Computed values

When BiGaO2S in P4mm, No. 99 is calculated with DFT-PBEsol, the static dielectric constant κ is 26.6. Experimentally, unstrained RbF (Fm-3m) has a static permittivity of 5.99 (4.2 K). We ran DFT-PBEsol on B1 rubidium fluoride (-1% [001] uniaxial strain) and found that its static dielectric constant κ is 6.7. We ran DFT-PBEsol on LiHfIrSi in F-43m, No. 216 and found that its static dielectric constant κ is 26.2. When Zn2P2O7 (α, C2/c) is measured, the static permittivity is 7.5 (ceramic, at microwave frequencies, sintered at 875 C for 2 h). We ran DFT-PBEsol on zinc diphosphate in P21/c, No. 14 and found that its static dielectric constant κ is 9.5. We ran DFT-PBEsol on Si3CSe8 in C2, No. 5 and found that its static dielectric constant κ is 7.7. When vacancy-ordered double perovskite rubidium hexachloroplatinate(IV) (+1% (001) biaxial strain, out-of-plane dimension fixed) is calculated with DFT-PBEsol, the static dielectric constant κ is 6.8. We ran DFT-PBEsol on thortveitite-type indium pyrosilicate (+1% [001] uniaxial strain) and found that its static dielectric constant κ is 9.4. When B6As in R-3m (+2.25% shear strain between [0001] and [11-20]) is calculated with DFT-PBEsol, the static dielectric constant κ is 8.2.